Simulation summary

DFT-PBE predicts that a nanosheet of tungsten telluride (WTe$_{2}$) has an electron affinity (EA) of 3.56 eV.
r2SCAN+D3(BJ) gives a nanosheet of BiSbSe$_{2}$Te a calculated smallest valence-to-conduction band gap at the same k-point of 1.380 eV.
revPBE+D3(BJ) gives PbGePAs (space group Cm) (remark: doubtful) an E$_{f}$ of 0.06 eV atom⁻¹.
DFT (LDA) gives a sheet of WS2 (two layers, turned 180°, S over S) an E$_{vac}$ − E$_{VBM}$ of 5.80 eV.
DFT-PBEsol predicts that RbAu$_{3}$PI (space group P3m1) has an E$_{f}$ of -0.26 eV atom⁻¹.
DFT (r2SCAN) predicts that hafnium titanium nitride (HfTiN) (space group Pmn2$_{1}$) (remark: doubtful: it includes the strain energy of another functional's geometry) has an E$_{f}$ of -1.40 eV atom⁻¹.
optB86b-vdW gives a sheet of WSeTe (two layers, parallel, Se over W) (remark: doubtful) an E$_{vac}$ − E$_{VBM}$ of 4.28 eV.
hybrid DFT (HSE06) predicts that wurtzite GaAs (space group P6$_{3}$mc) has a calculated energy band gap of 1.28 eV. Experimentally, GaAs (phase not stated) has a band gap of 1.42 eV (298 K, direct, intrinsic).
revPBE predicts that gallium aluminum indium phosphide (Ga$_{2}$AlInP$_{4}$) (space group P$\bar{4}$2m) ((1+1) SL) has a calculated energy band gap of 1.34 eV.
PBE+D3 predicts that the Ca-La compound CaLa (space group P4/mmm) ((1+1) SL) has a density of electronic states g(E) within roughly 0.4 eV on either side of the Fermi level of 1.717 states/eV per atom.
DFT (LDA) predicts that a sheet of ZrCl (two layers, turned 180°, Cl over Zr) has an E$_{vac}$ − E$_{F}$ of 4.06 eV.
DFT-PBEsol predicts that AgGaSTe (space group P3m1) has a ρ$_{calc}$ of 6.796 g/cm^3, a mean NN distance of 2.675 Å, a lattice parameter along the a axis of 3.710 Å, a unit-cell parameter c of 6.912 Å and an average distance d$_{avg}$ from S to the 6 nearest atoms of 2.643 Å.
HSE06@PBE gives strontium magnesium zinc nitride (SrMgZnN$_{2}$) (space group P2/c) ((2+2) SL) a calculated energy band gap of 2.19 eV.
DFT-PBEsol gives the Cu-Au-Ag-In compound CuAuAgIn (space group P4/mmm) ((2+2) SL) a volume of 16.5 Å³/atom.
PBE+D3(BJ) gives a nanosheet of AsSbSe$_{2}$Te (bilayer, 180° twist, Se on top of Te) (remark: doubtful: the k-points may have missed a band edge, or a crossing of bands) an electron affinity (EA) of 4.72 eV.
RPBE predicts that sederholmite (NiSe) has a volume of 16.1 Å³/atom. As measured, it has a volume of 15.55 Å³/atom (diffraction).
PET-OMat-S+D3(BJ) (machine-learned potential) predicts that a nanosheet of magnesium chloride (MgCl$_{2}$) (parallel-stacked bilayer, Cl on top of Mg) has a bilayer binding energy of 0.194 J/m².
PET-MAD-S 1.6 (machine-learned potential) predicts that Mg$_{3}$In$_{3}$SiGe (space group P1) ((2+2) SL) has an E$_{f}$ of 0.04 eV atom⁻¹.
DFT-PBE gives In$_{2}$Ga$_{2}$P$_{2}$SbAs (space group Pmm2) ((1+1) SL) (remark: doubtful) an elastic-constant Debye temperature T$_{D}$ of 279.0 K.
PBE+D3(BJ) predicts that WMoSe$_{2}$S$_{2}$ (space group P$\bar{6}$m2) ((2+2) SL) has a ρ$_{calc}$ of 7.502 g/cm^3, a mean NN distance of 2.469 Å, a lattice parameter along the a axis of 3.214 Å, a unit-cell parameter c of 12.42 Å, an average distance d$_{avg}$ from S to the 3 nearest atoms of 2.414 Å and an average distance d$_{avg}$ from Se to the 3 nearest atoms of 2.523 Å.
DFT (r2SCAN) predicts that In2BiSbSe4 (space group C2/m) has a calculated energy band gap of 0.00 eV.
rev-vdW-DF2 predicts that a nanosheet of GeBrI (bilayer, 180° twist, I on top of Ge) has a lattice parameter along the a axis of 4.130 Å, a mean NN distance of 2.899 Å, a thickness between the outermost atoms of 10.01 Å and a vertical separation of the two layer centers of 6.632 Å.
SevenNet-0 (machine-learned potential) predicts that HfTiCO (space group R3m) has a bulk modulus of 171 GPa.
DFT-PBE gives tetragonal BaO$_{2}$ (space group I4/mmm) a single-crystal elastic constant C33 of 107.4 GPa, a single-crystal elastic constant C44 of 28.60 GPa, a VRH Poisson's ratio of 0.280, a longitudinal wave speed c$_{L}$ in a polycrystal of 4.539 km/s, a transverse wave speed c$_{T}$ in a polycrystalline solid of 2.509 km/s and an elastic-constant Debye temperature T$_{D}$ of 323.8 K.
DFT-PBEsol predicts that ZrSnS$_{3}$Te (space group P1) ((3+3) SL) has a volume of 30.7 Å³/atom.
r2SCAN+rVV10+SOC gives tin silicide (SnSi$_{3}$) (space group P3m1) a volume of 23.3 Å³/atom.
PBE+D3(BJ) gives a nanosheet of indium selenide (InSe) (bilayer, one layer rotated by 180°, Se at the hollow site) a calculated energy band gap of 0.98 eV.
PBE+D3 gives a nanosheet of indium gallium sulfide (InGaS$_{2}$) (bilayer, 180° twist, S on top of S) (remark: doubtful) an electron affinity (EA) of 4.30 eV.
SCAN predicts that L12 Ni3Fe (space group Pm-3m) has a total magnetic moment per atom of 1.33 μ_B/atom. When it is measured, the saturation moment per atom is 1.2 μB (Cu3Au type, 0 K, ordered state).
DFT (LDA) predicts that a nanosheet of gallium selenide (GaSe) (parallel-stacked bilayer, Se on top of Ga) has an electron affinity (EA) of 4.10 eV.
HSE03 gives a nanosheet of cobalt oxide (CoO$_{2}$) a total magnetic moment per atom of 0.33 μ_B/atom.
TPSS gives ZrNbCN (space group P4/mmm) ((1+1) SL) a calculated energy band gap of 0.00 eV.